MnRh2Ge4 in #123
functional: r2SCAN
density: 8.831 g/cm³
mean distance to the nearest neighbour: 2.559 Å
lattice constant a: 4.230 Å
lattice constant c: 5.793 Å
mean distance from the Ge site to its 12 nearest neighbours: 2.763 Å

tetragonal Sr2CoWO6
functional: r2SCAN
density: 6.878 g/cm³
mean distance to the nearest neighbour: 2.074 Å
lattice constant a: 5.510 Å
lattice constant c: 8.176 Å
mean distance from the Co site to its 4 nearest neighbours: 2.024 Å
lab value: a = 5.582, c = 7.982 Å (powder XRD)

Ta2NbIr3In3 in #38
functional: r2SCAN
density: 14.74 g/cm³
mean distance to the nearest neighbour: 2.771 Å
lattice constant a: 2.985 Å
lattice constant b: 13.40 Å
lattice constant c: 7.748 Å
mean distance from the In site to its 12 nearest neighbours: 2.915 Å

H4SnNCl3 in #146
functional: HSE06
density: 2.164 g/cm³
mean distance to the nearest neighbour: 1.604 Å
lattice constant a: 7.419 Å
lattice constant c: 11.74 Å
mean distance from the Cl site to its first shell of neighbours: 2.245 Å

MoMnAs in #129
functional: PBEsol
remark: not the ground state
density: 8.389 g/cm³
mean distance to the nearest neighbour: 2.511 Å
lattice constant a: 3.735 Å
lattice constant c: 6.407 Å
mean distance from the Mo site to its 12 nearest neighbours: 2.695 Å

MnRu5Sn6 in #12
functional: r2SCAN
density: 8.952 g/cm³
mean distance to the nearest neighbour: 2.683 Å
lattice constant a: 11.03 Å
lattice constant b: 8.808 Å
lattice constant c: 5.429 Å
β of the conventional cell: 116.5 °

PbVO3 in #123
functional: r2SCAN
density: 8.822 g/cm³
mean distance to the nearest neighbour: 2.090 Å
lattice constant a: 3.866 Å
lattice constant c: 3.854 Å
mean distance from the Pb site to its 8 nearest neighbours: 2.730 Å

CsSbN2 in #227
functional: HSE06
remark: doubtful: two programs disagree under PBEsol
density: 5.383 g/cm³
mean distance to the nearest neighbour: 2.359 Å
lattice constant a: 8.869 Å
mean distance from the Sb site to its 4 nearest neighbours: 1.920 Å

Ba2Mg4Ni2ZnCd in #99
functional: r2SCAN
density: 4.516 g/cm³
mean distance to the nearest neighbour: 2.820 Å
lattice constant a: 4.431 Å
lattice constant c: 24.98 Å
mean distance from the Ni site to its 5 nearest neighbours: 2.712 Å

VSn2S3Te2Se in #8
functional: rev-vdW-DF2
density: 5.264 g/cm³
mean distance to the nearest neighbour: 2.582 Å
lattice constant a: 13.97 Å
lattice constant b: 3.541 Å
lattice constant c: 9.489 Å
β of the conventional cell: 105.0 °

Cu4Al5 in #2
functional: r2SCAN
density: 5.298 g/cm³
mean distance to the nearest neighbour: 2.545 Å
lattice constant a: 4.675 Å
lattice constant b: 4.682 Å
lattice constant c: 6.851 Å
mean distance from the Cu site to its 12 nearest neighbours: 2.672 Å

Ta3Si5C8 in P3m1
functional: r2SCAN
density: 6.841 g/cm³
mean distance to the nearest neighbour: 1.938 Å
lattice constant a: 3.181 Å
lattice constant c: 21.59 Å
mean distance from the Ta site to its 4 nearest neighbours: 2.074 Å

RbBeP in #194
functional: r2SCAN
density: 3.094 g/cm³
mean distance to the nearest neighbour: 2.615 Å
lattice constant a: 3.760 Å
lattice constant c: 11.00 Å
mean distance from the Rb site to its 12 nearest neighbours: 3.503 Å

Pt5Al7 in #38
functional: PBEsol
density: 10.79 g/cm³
mean distance to the nearest neighbour: 2.544 Å
lattice constant a: 3.828 Å
lattice constant b: 5.712 Å
lattice constant c: 16.39 Å
mean distance from the Pt site to its 12 nearest neighbours: 2.783 Å

WVS2Se2 in #187
functional: r2SCAN+D3(BJ)
density: 6.669 g/cm³
mean distance to the nearest neighbour: 2.446 Å
lattice constant a: 3.241 Å
lattice constant c: 12.50 Å
mean distance from the W site to its 6 nearest neighbours: 2.518 Å

Y2IrPd3 in R-3m
functional: r2SCAN
density: 10.38 g/cm³
mean distance to the nearest neighbour: 2.827 Å
lattice constant a: 5.330 Å
lattice constant c: 13.44 Å
mean distance from the Pd site to its 6 nearest neighbours: 2.682 Å

Mg2FePN4 in #42
functional: PBEsol
density: 3.623 g/cm³
mean distance to the nearest neighbour: 1.800 Å
lattice constant a: 6.218 Å
lattice constant b: 6.222 Å
lattice constant c: 9.071 Å
mean distance from the Fe site to its 4 nearest neighbours: 1.980 Å

PuCo2 in #227
functional: PBEsol
remark: doubtful
density: 14.52 g/cm³
mean distance to the nearest neighbour: 2.587 Å
lattice constant a: 6.918 Å
mean distance from the Co site to its 6 nearest neighbours: 2.446 Å
lab value: density 13.35 g/cm³ (Cu2Mg type, X-ray), a = 7.081 Å (X-ray diffraction)

MgAg2SiS2Se2 in #5
functional: PBEsol
density: 4.479 g/cm³
mean distance to the nearest neighbour: 2.308 Å
lattice constant a: 12.78 Å
lattice constant b: 5.609 Å
lattice constant c: 5.628 Å
β of the conventional cell: 115.7 °

IrRu7 in #225
functional: r2SCAN
density: 13.65 g/cm³
mean distance to the nearest neighbour: 2.685 Å
lattice constant a: 7.593 Å
mean distance from the Ru site to its 12 nearest neighbours: 2.685 Å

Y4CuZn in #123
functional: r2SCAN
density: 5.167 g/cm³
mean distance to the nearest neighbour: 3.024 Å
lattice constant a: 3.527 Å
lattice constant c: 12.52 Å
mean distance from the Cu site to its 8 nearest neighbours: 3.006 Å

Sr2Pd3ZnGe4 in #115
functional: r2SCAN
density: 7.114 g/cm³
mean distance to the nearest neighbour: 2.704 Å
lattice constant a: 4.378 Å
lattice constant c: 10.36 Å
mean distance from the Pd site to its first shell of neighbours: 2.549 Å

Ir2Pt3Ni2 in #160
functional: PBEsol
density: 18.99 g/cm³
mean distance to the nearest neighbour: 2.578 Å
lattice constant a: 2.701 Å
lattice constant c: 45.12 Å
mean distance from the Ir site to its 12 nearest neighbours: 2.675 Å

W6PtAl in #200
functional: r2SCAN
density: 17.65 g/cm³
mean distance to the nearest neighbour: 2.545 Å
lattice constant a: 4.995 Å
mean distance from the W site to its 14 nearest neighbours: 2.903 Å

Sr3PbSn2O9 in #164
functional: HSE06
density: 6.787 g/cm³
mean distance to the nearest neighbour: 2.209 Å
lattice constant a: 5.811 Å
lattice constant c: 7.123 Å
mean distance from the Sr site to its 12 nearest neighbours: 2.907 Å

FeBi2PbO6 in R3, R3 order with 42% unlike pairs
functional: r2SCAN
density: 9.091 g/cm³
mean distance to the nearest neighbour: 2.110 Å

NbVB2 in P21/m, P21/m order with 60% unlike pairs
functional: r2SCAN
density: 6.676 g/cm³
mean distance to the nearest neighbour: 2.073 Å

YPd4Cu2In in #166
functional: r2SCAN
density: 9.706 g/cm³
mean distance to the nearest neighbour: 2.693 Å
lattice constant a: 4.482 Å
lattice constant c: 22.32 Å
mean distance from the In site to its 8 nearest neighbours: 2.707 Å

TiRhCoPb in #160
functional: PBEsol
density: 11.33 g/cm³
mean distance to the nearest neighbour: 2.693 Å
lattice constant a: 4.414 Å
lattice constant c: 10.86 Å
mean distance from the Pb site to its 8 nearest neighbours: 2.707 Å

PbSiO3 in Amm2
functional: r2SCAN
density: 7.382 g/cm³
mean distance to the nearest neighbour: 1.808 Å
lattice constant a: 3.080 Å
lattice constant b: 6.168 Å
lattice constant c: 6.708 Å
mean distance from the Si site to its 6 nearest neighbours: 2.126 Å
lab value: PbSiO3 (phase not stated): density 6.49 g/cm³ (298 K)

V3Mn5Co3Zn in #156
functional: PBEsol
density: 8.224 g/cm³
mean distance to the nearest neighbour: 2.370 Å
lattice constant a: 4.583 Å
lattice constant c: 7.433 Å
mean distance from the V site to its 16 nearest neighbours: 2.706 Å

In3SbAs2 in #44
functional: r2SCAN
density: 5.566 g/cm³
mean distance to the nearest neighbour: 2.675 Å
lattice constant a: 4.426 Å
lattice constant b: 13.28 Å
lattice constant c: 6.254 Å
mean distance from the Sb site to its 4 nearest neighbours: 2.814 Å